Simulation summary

## V$_{3}$CaO$_{8}$(110) slab (C2/m, no. 12), 14.0-Å-thick slab
LDA+U results
remark: doubtful: it includes the strain energy of another functional's geometry
surface energy: 1.3 J/m2

## Ni$_{13}$V$_{2}$(001) slab (P$\bar{1}$, no. 2), 12.3-Å-thick slab
PBEsol results
work function: 4.8 eV

## NbMnPt14 (P4/mmm), Pd substituting for Pt (site 1 of 5), 1 in 28
PBEsol results
substitution energy: -0.2 eV

## stibnite antimony(III) sulfide (Pnma, no. 62), mercury substituting for antimony (3-fold site), on 1 of 16 sublattice sites
HSE06+D3(BJ) results
calculated widest gap near the Fermi level: 1.491 eV
calculated gap between filled and empty levels: 0.029 eV
net spin moment of the cell: 1 μB
largest spin moment on one atom: 0.108 μB
lab value: undoped Sb2S3 (orthorhombic layered stibnite, Pnma): band gap 1.73 eV (single crystal, UV-visible absorption)